compound  symmetry  case  theory  volume [Å³/atom]  measured
D022 VNi$_{3}$  No. 139  -  N12  10.8  volume 11.31 Å³/atom (diffraction)
Ta$_{2}$Mo$_{5}$  No. 166  -2% biaxial strain in the (10-10) plane  r2SCAN  16.0  -